Computed values

Task: estimate the optB88-vdW result for alpha′-Ag3In in Pm-3m.
Answer: elastic constant C44 34.82 GPa

In experiments on GeS0.25Se0.75 (alloy, Pnma), the band gap is 1.27 eV (nanostructure, diffuse reflectance).
Task: estimate the HSE06@PBE result for Ge$_4$SSe$_3$ in No. 6 (+1% biaxial strain in the (001) plane).
Answer: computed band gap 1.54 eV

Q: What does r2SCAN+D3(BJ) give for GeC in No. 194?
A: The volume is 17.7 Å³ per atom.

Task: estimate the HSE result for Sn$_2$PtS$_6$ in No. 164.
Answer: computed smallest direct gap 2.225 eV

Task: estimate the GGA-PBE result for Cs2YAgF6 in Fm-3m (remark: without LO-TO splitting).
Answer: top optical phonon 464 cm⁻¹

Task: estimate the LDA result for WRuP$_2$I$_2$ in No. 187.
Answer: density of states within about 0.2 eV of the Fermi level 0.796 states/eV per atom

Q: What does GGA-PBE give for hexagonal close-packed Li?
A: The density of states within about 0.4 eV of the Fermi level is 0.467 states/eV per atom.

Q: What does MACE-MPA-0 (machine-learned potential) give for BaTiIr$_6$Si$_4$ in No. 191?
A: The energy of formation is -0.47 eV per atom.

Q: What does GGA-PBE give for Sc2GaBi3 in P-6m2?
A: The energy of formation is -0.31 eV per atom.

Q: What does r²SCAN give for TiNbMoSi$_6$ in No. 3 (+2.25% biaxial strain in the (001) plane, other dimensions held)?
A: The mean distance to the nearest neighbour is 2.583 Å, the shortest distance from Ti to its first shell of neighbours is 2.612 Å and the longest distance from Ti to its first shell of neighbours is 2.873 Å.

Q: What does PET-OMat-S (machine-learned potential) give for TiFeCoPt in No. 99?
A: The volume is 13.6 Å³ per atom.

Task: estimate the SevenNet-l3i5 (machine-learned potential) result for InGa$_5$As$_5$Sb in No. 156 (-1.2% biaxial strain in the (0001) plane).
Answer: volume 25.4 Å³ per atom

As measured, Mg0.5Zn0.5O (alloy) has a band gap of 4.5 eV (film).
Task: estimate the HSE06@PBE result for MgZnO2 in P3m1 (P3m1 order with 50% unlike pairs).
Answer: computed band gap 3.47 eV

Q: What does GGA-PBE give for TiSiC2 in Cm (at 2 GPa)?
A: The lattice constant a is 36.72 Å, the lattice constant b is 3.198 Å, the lattice constant c is 5.587 Å, the density is 3.546 g/cm³, the mean distance to the nearest neighbour is 1.925 Å and the shortest distance from Ti to its first shell of neighbours is 1.976 Å.

Task: estimate the LDA result for rock-salt GaP in Fm-3m.
Answer: density of states within about 0.2 eV of the Fermi level 0.552 states/eV per atom and mean Fermi velocity 8.227 10⁵ m/s

Q: What does Tersoff (force field) give for GeSi$_2$ in No. 164 (+2.4% uniaxial strain along [1-100])?
A: The lowest optical phonon at the zone centre (negative if imaginary) is 109.8 cm⁻¹.

Task: estimate the PET-OMat-S (machine-learned potential) result for Sn$_4$SSe$_2$Te in No. 47 (remark: without LO-TO splitting).
Answer: top optical phonon 155 cm⁻¹

Task: estimate the r²SCAN result for NiPd in No. 166 (remark: doubtful).
Answer: net moment 0.57 μB per atom

Task: estimate the PBE+D3(BJ) result for Mo$_3$SnS$_8$ in No. 44.
Answer: longest distance from S to its first shell of neighbours 2.573 Å

Q: What does GGA-PBEsol give for SnSi2GeO8 in C2?
A: The shortest distance from O to its first shell of neighbours is 1.629 Å and the longest distance from O to its first shell of neighbours is 1.744 Å.

Q: What does GGA-PBEsol give for Zn$_2$Ta$_2$O$_7$ in No. 227?
A: The volume is 11.9 Å³ per atom.

Task: estimate the LDA result for Tl2IBr in P4/mmm.
Answer: mean electron mass 0.28 electron masses

Task: estimate the GGA-PBEsol result for Cu$_2$CdSnO$_4$ in No. 164 (+2.4% biaxial strain in the (0001) plane) (remark: doubtful).
Answer: net moment 0.08 μB per atom

Q: What does PBE+D3(BJ) give for SbVTe$_4$ in No. 194?
A: The volume is 26.8 Å³ per atom.